Computed values

Task: estimate the HSE06+D3 result for K2NiF4-type Sr$_{2}$RuO$_{4}$ (remark: in its own antiferromagnetic order).
Answer: total magnetic moment per atom 0.00 μB per atom

Q: What does r2SCANh give for yellow-phase CsSnI$_{3}$?
A: The calculated minimum direct band gap is 2.92 eV.

Q: What does HSE06+D3 give for rhombohedral B$_{4}$C?
A: The ε$_{∞}$ is 7.23.

Task: estimate the DFT-PBEsol result for YAG (Y$_{3}$Al$_{5}$O$_{12}$) (Ia-3d).
Answer: ε$_{s}$ 11.7
Experiment gives Y3Al5O12 (Ia-3d) a static permittivity of 10.6 (300 K, whispering-gallery modes).

Task: estimate the AM05 result for orthorhombic CeSi (Pnma).
Answer: unit cell dimension a 8.098 Å, unit cell dimension b 3.834 Å and lattice parameter c 5.734 Å
Experiment gives it a = 8.3, b = 3.955, c = 5.952 Å (diffraction, on the paper's own axes).

Task: estimate the DFT-r2SCAN result for orthorhombic CsGdCdSe$_{3}$ (Cmcm).
Answer: ΔE$_{f}$ -1.60 eV per atom

Task: estimate the r2SCANh result for CsCl-type TmAu.
Answer: unit cell dimension a 3.518 Å
In the lab, TmAu (Pm-3m) shows a = 3.516 Å (diffraction).

Q: What does vdW-DF-cx give for monoclinic HfO$_{2}$ (P2$_{1}$/c)?
A: The unit cell dimension a is 5.086 Å, the unit cell dimension b is 5.202 Å, the lattice parameter c is 5.246 Å and the lattice parameter β is 99.24 degrees.
In the lab, it shows a = 5.117, b = 5.175, c = 5.291 Å (on the paper's own axes).

Task: estimate the rev-vdW-DF2 result for Ba3ThSe7 (Imm2).
Answer: atomic volume 31.4 Å^3/atom

Q: What does PET-OMAD, harmonic, on a structure that the potential relaxed and DFT didn't give for α-CsCl (remark: without LO-TO splitting)?
A: The top zone-centre optical mode is 91 cm-1.
In the lab, CsCl (Pm-3m) shows a highest zone-centre phonon of 101 cm⁻¹ (film, far-infrared transmission).

Q: What does r2SCAN0 give for Rb4Ge(P2S6)2 (C2/c)?
A: The atomic volume is 28.4 Å^3/atom.
When it is measured, the volume is 27.35 Å³/atom (293 K, diffraction).

Q: What does rVV10 give for D03 Fe$_{3}$Al?
A: The compression modulus is 178 GPa.
In experiments on it, the bulk modulus is 144 GPa (single crystal, single-crystal elastic constants).

Q: What does B3LYP give for rhombohedral CdCl$_{2}$ (R-3m) (remark: it relaxed far from the starting structure)?
A: The atomic volume is 40.1 Å^3/atom.
In the lab, it shows a volume of 24.94 Å³/atom (diffraction).

Task: estimate the r2SCAN with its own U and V result for orthorhombic VOCl (Pmmn) (at the r2SCAN+U+rVV10 geometry).
Answer: V spin magnetic moment m$_{s}$ 1.56 Bohr magnetons
In the lab, it shows an ordered moment of 1.48 μB (orthorhombic, for V, 4 K).

Task: estimate the LAK result for monoclinic Na$_{2}$ZnGe$_{2}$S$_{6}$ (Cc).
Answer: unit cell dimension a 7.263 Å, unit cell dimension b 12.517 Å, lattice parameter c 11.690 Å and lattice parameter β 100.95 degrees

Q: What does r2SCANh give for NaAlGe (P4/nmm)?
A: The ΔE$_{f}$ is -0.27 eV per atom.

Q: What does DFT-PBEsol give for orthorhombic Mg$_{2}$GeSe$_{4}$ (Pnma)?
A: The ΔE$_{f}$ is -0.83 eV per atom.

Q: What does revTPSS give for MoB-type WB?
A: The polycrystalline shear modulus G is 223 GPa, the effective isotropic Young modulus Y is 557 GPa, the isotropic Poisson's ratio is 0.247, the elastic modulus C$_{11}$ is 599 GPa, the elastic modulus C$_{12}$ is 254 GPa and the elastic modulus C$_{13}$ is 244 GPa.
In experiments on WB (β, orthorhombic Bf CrB-type, Cmcm), the Young's modulus is 608 GPa.

Q: What does DFT-PBEsol give for LiMnPO4 (Pnma)?
A: The atomic volume is 10.6 Å^3/atom.
When LiMnPO4 (Pnma) is measured, the volume is 10.81 Å³/atom (diffraction).

Q: What does DFT-r2SCAN give for chalcopyrite CdSiAs2 (I-42d)?
A: The ε$_{∞}$ is 11.3.
Experiment gives it an electronic permittivity of 11.6 (in the basal plane).

Q: What does B3LYP give for GdN (Fm-3m)?
A: The unit cell dimension a is 5.024 Å.
Experimentally, GdN (Fm-3m) has a = 4.999 Å.

Q: What does PBE0 give for gamma′-Fe4N (Pm-3m)?
A: The Fe spin magnetic moment m$_{s}$ is 3.25 Bohr magnetons.
Experiment gives it an ordered moment of 2.01 μB (γ', for Fe, Fe(II) face-centre site, neutron or hyperfine field).

Q: What does B3LYP give for monoclinic Nb$_{3}$Se$_{5}$Cl$_{7}$ (P2$_{1}$/m) (remark: it relaxed far from the starting structure)?
A: The ΔE$_{f}$ is -1.17 eV per atom.

Q: What does vdW-DF2 give for full-Heusler Fe$_{2}$VSn?
A: The unit cell dimension a is 6.157 Å.
As measured, it has a = 5.959 Å (diffraction).